First-principles data

DFT-r2SCAN run on AgGe (P6/mmm) finished: reflectance (589 nm) = 79.12 %, index of refraction n for 589 nm light = 1.407, k at 589 nm = 4.601, index of refraction n for 193 nm light = 0.938, k at 193 nm = 1.833
DFT-r2SCAN run on zinc aluminate spinel finished: mean atomic volume = 9.4 Å³/atom; vs experimental value: volume 9.46 Å³/atom (diffraction)